Computed values

tetragonal As2 Bi1 O8 Y1 in No. 119 by DFT-r2SCAN -> cell volume per atom 13.7 Å³/atom
double perovskite Cs2NaYF6 by DFT-r2SCAN -> cell volume per atom 18.4 Å³/atom
monoclinic Dy1 F1 Mo1 O4 in No. 14 by DFT-r2SCAN -> cell volume per atom 13.9 Å³/atom
monoclinic Ba3 O6 Ta1 in No. 12 by DFT-r2SCAN -> cell volume per atom 17.5 Å³/atom
orthorhombic BiCrO3 by r2SCAN+U -> cell volume per atom 11.7 Å³/atom; vs observed: BiCrO3 (C2/c): volume = 11.78 Å³/atom (7 K, diffraction)
La2MnTiS6 in P21/c by DFT-r2SCAN -> cell volume per atom 21.5 Å³/atom
monoclinic K1 Li1 O2 Zn1 in No. 12 by DFT-r2SCAN -> cell volume per atom 12.7 Å³/atom
trigonal F6 K1 Li1 Ti1 in No. 149 by DFT-r2SCAN -> cell volume per atom 14.8 Å³/atom